DFT results

DFT (PBEsol) predicts that Ba3HfZrTiO9 in P3m1, #156 has a V/N of 13.8 Å3/atom. HSE06 hybrid DFT gives MnSc2O in R3m, #160 a V/N of 15.8 Å3/atom. r2SCAN-L gives Cs5HF4 in C2/m, #12 a V/N of 27.6 Å3/atom. OFR2 predicts that KGaH in R-3m, #166 has a V/N of 20.7 Å3/atom. r2SCAN meta-GGA predicts that ordered Ge0.6Si0.4 in R-3m, #166 ((0001) plane strained biaxially by +1.5%) has a V/N of 22.2 Å3/atom. r2SCAN meta-GGA gives HfSn2PtS8 in C2/m, #12 a V/N of 22.8 Å3/atom. vdW-DF3-opt1 predicts that Ti2PtS4Se2 in P3m1, #156 has a V/N of 19.5 Å3/atom. LAK gives Sc3InS in Pm-3m, #221 a V/N of 22.9 Å3/atom. DFT (PBEsol) predicts that ordered Si0.5Ge0.25Sn0.25 in R3m, #160 ((0001) plane strained biaxially by +2.4%) has a V/N of 24.8 Å3/atom. r2SCAN+SOC predicts that CdPbSe2 in Pmc21, #26 has a V/N of 33.2 Å3/atom. LAK predicts that TiC in P-6m2 has a V/N of 11.0 Å3/atom. Experiment gives TiC (Fm-3m) a volume of 10.13 Å³/atom (diffraction). r2SCAN meta-GGA gives La2Ru3Pt in R-3m, #166 a V/N of 19.1 Å3/atom.